First-principles data

W$_{3}$MoS$_{6}$Te$_{2}$ (Pm), under biaxial strain of +0.75% in the (001) plane
functional: PET-OMAD-S+D3(BJ) (machine-learned potential)
volume per atom: 18.5 Å³ per atom

Sc$_{2}$GaAlO$_{6}$ (R3), +2.25% [0001]/[1-100] shear strain
functional: HSE06 hybrid DFT
calculated band-gap energy: 6.33 eV

SrFe$_{2}$HfO$_{6}$ (R3)
functional: optB88-vdW
maximum local spin moment: 3.731 Bohr magnetons

wurtzite ZnS (P63mc), started as wurtzite
functional: PBE0@PBE
calculated band-gap energy: 4.22 eV
measured: band gap 3.91 eV (2H, 2 K, gap at Gamma)

VWS4 (P21/c), at 5 GPa
functional: GGA-PBE
magnetic moment: 0.50 Bohr magnetons per atom

PbSc$_{2}$ZrO$_{6}$ (R32)
functional: HSE06 hybrid DFT
calculated band-gap energy: 3.53 eV

1T-PtSe2 (P-3m1)
functional: r2SCAN meta-GGA
average DOS within approximately ±0.2 eV of the Fermi level: 0.195 states/eV per atom
mean magnitude of the group velocity on the Fermi surface: 4.506 10⁵ m/s

Ti$_{2}$GeSi$_{3}$ (P2/c), +2% biaxial (001) strain at constant perpendicular cell length
functional: PET-OMat-S (machine-learned potential)
elastic strain energy: 9.809 meV atom⁻¹
average in-plane stress (tensile positive): 5.117 GPa

Hf$_{2}$PtNiGe$_{2}$ (P-4m2), under biaxial strain of +2% in the (001) plane
functional: GGA-PBE
average in-plane stress (tensile positive): 3.994 GPa

In$_{2}$GaPSb$_{2}$ (Imm2), lattice parameters set to In$_{2}$AlPSb$_{2}$ values
functional: GGA-PBEsol
mean nearest-neighbour distance: 2.627 Å
mean Ga-site bond distance (CN = 4): 2.566 Å

Zr3Ti2Ge3 (P63/mcm)
functional: GGA-PBEsol
volume per atom: 17.6 Å³ per atom

zinc-blende SiGe (F-43m)
functional: revTPSS
calculated smallest valence-to-conduction band gap at the same k-point: 1.785 eV

MgZnSe$_{2}$ (P3m1), under biaxial strain of -1.6% in the (0001) plane
functional: GGA-PBEsol
frequency of the lowest Γ-point optical mode (negative values denote imaginary frequencies): 48.11 cm-1

Tb$_{2}$Fe$_{17}$C$_{2}$ (C2/m)
functional: GGA-PBE
volume per atom: 12.6 Å³ per atom

TiTaNb4N6 (P3m1)
functional: GGA-PBE
average DOS within approximately ±0.4 eV of the Fermi level: 0.477 states/eV per atom

MgZnO$_{2}$ (Pm)
functional: PET-OMat-S (machine-learned potential)
volume per atom: 12.3 Å³ per atom

RhCo (P3m1), under biaxial strain of +1.2% in the (0001) plane
functional: MACE-MPA-0 (machine-learned potential)
volume per atom: 13.1 Å³ per atom

Ge$_{5}$SnN$_{8}$ (Pm)
functional: GGA-PBE
remark: without LO-TO splitting
highest phonon wavenumber at q = 0 (without LO–TO splitting): 894 cm-1

Li$_{2}$NbAsO$_{6}$ (R3)
functional: DFT-LDA
formation energy: -2.33 eV/atom

hafnium disulfide (HfS$_{2}$) (Pa-3)
functional: HSE06 hybrid DFT
calculated band-gap energy: 1.22 eV
measured: HfS2 (1T layered, P-3m1): band gap 2.0 eV

KBa2Ta3O9 (P-3m1)
functional: GGA-PBEsol
formation energy: -2.97 eV/atom

SnWO$_{5}$ (I4mm)
functional: GGA-PBE
volume per atom: 19.1 Å³ per atom

Zn$_{2}$Ga$_{3}$AlO$_{8}$ (R-3m), under biaxial strain of +1.5% in the (0001) plane
functional: GGA-PBE
m$_{e}$*: 0.26 m₀

Sc4Mn2In5 (Ibam)
functional: GGA-PBE
magnetic moment: 0.47 Bohr magnetons per atom

ZrHfCu$_{2}$ (Pmma), pressure: 8 GPa
functional: PBE+SOC
calculated band-gap energy: 0.00 eV

NiCu$_{2}$Al (R-3m)
functional: PET-OMat-S (machine-learned potential)
incompressibility: 138 GPa

Zr$_{3}$TiO$_{8}$ (P4/mmm)
functional: DFT-LDA
directionally averaged hole effective mass (harmonic mean): 0.645 m₀

vanadium dioxide (VO$_{2}$) (P4$_{2}$/mnm), lattice parameters set to NbO$_{2}$ values
functional: GGA-PBEsol
magnetic moment: 0.33 Bohr magnetons per atom

Ge2SbGaTe5 (P3m1)
functional: rev-vdW-DF2
a-axis lattice constant: 4.195 Å
lattice parameter c: 16.77 Å
crystallographic density D$_{x}$: 6.334 g/cm³
mean nearest-neighbour distance: 2.928 Å
shortest Ge–X distance (X in the first shell): 2.934 Å
d$_{max}$ from Ge to its first coordination shell: 3.004 Å

AgAuSe (P6$_{3}$/mmc)
functional: GGA-PBEsol
calculated band-gap energy: 0.00 eV

indium monoselenide (InSe), isolated sheet, under an in-plane biaxial strain of +2%
functional: WC
calculated band-gap energy: 1.01 eV

B1 indium nitride
functional: GGA-PBEsol
crystallographic density D$_{x}$: 8.489 g/cm³
mean nearest-neighbour distance: 2.327 Å
a-axis lattice constant: 4.654 Å
mean In-site bond distance (CN = 6): 2.327 Å
measured: InN (wurtzite, P63mc): density 6810 kg/m³ (300 K)